{"compound": "MnFe4Si3", "space_group": "Amm2, no. 38", "method": "r2SCAN", "remark": "the magnetic order is undecided", "max. atomic moment [Bohr magnetons]": 3.17, "magnetisation μ0M [T]": 1.32, "Fermi-level spin polarization magnitude [%]": 54, "ferromagnetic stabilization energy relative to the lowest competing magnetic order [meV per magnetic atom]": 1, "experimental value": "MnFe4Si3 (alloy, P63/mcm): saturation moment per atom 0.9523 μB (20 K, vibrating-sample magnetometry)"}
{"compound": "In7WSe20", "space_group": "P1, no. 1", "method": "HSE06", "computed direct gap Eg^dir [eV]": 1.13}
{"compound": "SrHg7Zn24Se32", "space_group": "Cm, no. 8", "method": "HSEsol", "formation enthalpy [eV per atom]": -0.76}
{"compound": "monoclinic Sr2CdWO6", "method": "r2SCAN", "self-trapped electron level depth [eV]": 1.48, "EST (electron) [eV]": 0.54}